Task: estimate the r2SCAN result for monoclinic La4SiAs2Se in P2/m.
Answer: unit cell dimension a 7.592 Å, b lattice parameter 4.371 Å, unit-cell parameter c 7.598 Å and conventional-cell β 109.3 degrees

Task: estimate the PBEsol result for geikielite (magnesium metatitanate) in R-3.
Answer: average volume per atom 10.2 Å^3/atom
In experiments on MgTiO3 (R-3), the volume is 10.26 Å³/atom (diffraction).

Q: What does PBEsol+DMFT give for Suzuki-type Li6FeCl8?
A: The largest local d moment surviving at long times in the paramagnet is 3.867 μ_B and the largest instantaneous d-electron local moment is 3.884 μ_B.

Q: What does HSE06 give for silicon incorporated on the copper sublattice (site 1 of 2) in kesterite copper zinc tin selenide in I-4 (1 in 8)?
A: The computed E_LUMO − E_HOMO is 0.000 eV.

Q: What does N12 give for Ca9In4N in P-1?
A: The average DOS within approximately ±0.4 eV of the Fermi level is 0.700 states/eV per atom.

Q: What does PBEsol give for a neutral Ta-on-Ge antisite (site 1 of 2) in YGe2TaO8 in I-4 (24-atom cell, from the pure elements) (remark: doubtful: two programs disagree under PBEsol)?
A: The formation energy is -2.10 eV.

Task: estimate the r2SCAN result for tin incorporated on the aluminum sublattice (site 1 of 2) in orthorhombic gallium aluminum phosphide GaAl3P4 in Pmm2 (1 in 12).
Answer: unit cell dimension a 3.879 Å, b lattice parameter 7.743 Å, unit-cell parameter c 5.505 Å, average of the 4 shortest interatomic distances from the doping site 2.532 Å and change in average atomic volume 1.213 %

Q: What does PBEsol give for antimony incorporated on the selenium sublattice in trigonal Fr3TeSe in P3 (1 in 6)?
A: The unit cell dimension a is 9.780 Å, the unit-cell parameter c is 5.874 Å, the mean distance between the dopant and the closest atom is 2.593 Å and the change in average atomic volume is 1.196 %.